Benchmark for NaLi3H8N4 (I-4)

Lattice constant a: calculated: GGA-PBEsol 4.96 Å | expt.: 5.072 Å (X-ray diffraction)
Lattice constant c: calculated: GGA-PBEsol 11.47 Å | expt.: 11.478 Å (X-ray diffraction)